Simulation summary

formula & space group & system & functional & remark & result & measured \\
\hline
LuF3 & P-3m1 & (10-10) surface, 16.5 Å film & DFT (PBEsol) & - & ionization potential (IP) 9.07 eV & - \\
CuMnSb & I$\bar{4}$m2 & - & DFT-LDA & - & average DOS within approximately ±0.4 eV of the Fermi level 0.337 states/eV per atom; maximum site-projected spin moment 4.225 μ_B & CuMnSb (cubic, F-43m): ordered moment = 3.9 μB (for Mn, 4.2 K) \\
Au$_2$CuSn$_3$ & P$\bar{6}$m2 & - & MACE-MPA-0 (machine-learned potential) & - & atomic volume 22.4 A^3/atom & - \\
Fe7Co & I4/mmm & neutral Co vacancy, under -2.4% of biaxial strain in the (001) plane, 32-atom cell & DFT (PBE) & - & average DOS within approximately ±0.4 eV of the Fermi level 0.915 states/eV per atom; spin polarisation near the Fermi level 16.47 %; total spin moment per cell 67.28 μ_B; maximum site-projected spin moment 2.342 μ_B & - \\
Cl$_6$Rb$_2$Sb & Fm$\bar{3}$m & - & r2SCAN+rVV10 & - & average DOS within approximately ±0.2 eV of the Fermi level 0.356 states/eV per atom & - \\
bcc iron (001) & Im$\bar{3}$m & 9.9 Å film & PBE+rVV10L & - & net spin moment 2.56 μB per atom & - \\
Cs$_2$LiS$_4$V (100) & Fddd & 5.8 Å film & DFT (PBEsol) & - & surface energy 0.80 J m⁻² & - \\
ReSSe & P$\bar{3}$m1 & sheet, 2 layers & r2SCAN+rVV10 & - & computed VBM–CBM gap 0.00 eV & bulk ReSSe (alloy, P-1): optical gap = 1.39 eV (exciton peak in optical absorption) \\
GaInSe$_2$ & P6$_3$mc & - & PBE+D3(BJ) & - & atomic volume 26.8 A^3/atom & - \\
AgCo (11$\bar{2}$0) & P$\bar{6}$m2 & 6.8 Å film & RPBE & - & WF 4.11 eV & - \\
GaAl2P3 & P3m1 & (11-20) surface, 9.7 Å film & WC & doubtful: it includes the strain energy of another functional's geometry & surface energy 0.96 J m⁻² & - \\
rock-salt titanium mononitride (110) & - & 8.9 Å film & DFT (PBEsol) & - & surface energy 2.94 J m⁻² & - \\